Computed values

formula  symmetry  system  theory  result  lab value
PtCuAl4  P4/mmm  pressurized to 2 GPa  PET-MAD-S 1.6 (machine-learned potential)  volume 16.4 Å³/atom  -
cubic Cs3Sb  -  +2.4% biaxial strain parallel to (110)  HSE03  theoretical smallest direct gap 1.204 eV  unstrained Cs3Sb (alloy, Fd-3m): band gap = 1.6 eV (300 K)
Ruddlesden-Popper Sr2MoO4  -  pressurized to 6 GPa  PET-OMAD-S (machine-learned potential)  volume 13.2 Å³/atom  -
Sc3AlN4  Pmmm  -  DFT-r2SCAN  theoretical smallest direct gap 0.700 eV  -
cubic perovskite YAlO3  -  -  DFT-PBE  density 5.316 g/cm³; mean distance to the nearest neighbour 2.010 Å; lattice constant a 3.713 Å; mean distance from the Y site to its 12 nearest neighbours 2.626 Å  YAlO3 (orthorhombic perovskite, Pnma): density = 5.35 g/cm³
SnSiO4  C2221  -  DFT-PBE  mean electron effective mass 0.58 m_e  -
CoVAsP  P3m1  at 1.5 GPa  PET-OMat-S (machine-learned potential)  volume 13.6 Å³/atom  -
CuZnS2  C2/m  -  PW91  density of states within about 0.2 eV of the Fermi level 0.359 states/eV per atom; mean Fermi velocity 5.426 10⁵ m/s  -
Ga6P2NAs3  P31m  -  DFT-PBE  lattice constant a 6.670 Å; lattice constant c 6.342 Å; density 4.886 g/cm³; mean distance to the nearest neighbour 2.243 Å  -
SnPb3  P3m1  pressurized to 1 GPa  DFT (LDA)  change in volume -2.571 %  -
ZnTe  P6422  -  DFT-PBE  shear modulus (Hill average) 25.59 GPa; Young's modulus (Hill average) 65.15 GPa; energy relative to the zinc blende structure 151.3 meV/atom; Poisson's ratio (Hill average) 0.273; longitudinal speed of sound in a polycrystal 3.690 km/s  ZnTe (F-43m): shear modulus = 23.5 GPa, Young's modulus = 61.1 GPa, Poisson's ratio = 0.3, longitudinal speed of sound = 3.8 km/s (298 K)
In2AsP  P3m1  +1% biaxial strain in the (0001) plane  PET-OMat-S (machine-learned potential)  volume 28.5 Å³/atom  -
tetragonal BaTiO3  -  [001] axis strained uniaxially by +1.6%  GW (G0W0@PBE)  theoretical band gap 3.37 eV  unstrained BaTiO3 (tetragonal, P4mm): band gap = 3.2 eV
hcp Cd  P63/mmc  -  PBEsol+D3(BJ)  lowest optical phonon at the zone centre (negative if imaginary) 47.84 cm⁻¹  -
CdSe  P63/mmc  -  DFT-PBE  density of states within about 0.2 eV of the Fermi level 0.021 states/eV per atom; energy relative to the wurtzite structure 176.4 meV/atom  -
AlNbO4  Imm2  +3% biaxial strain in (001), no Poisson relaxation  DFT-PBE  mean distance to the nearest neighbour 1.878 Å; shortest distance from Al to its first shell of neighbours 1.837 Å; longest distance from Al to its first shell of neighbours 2.013 Å  -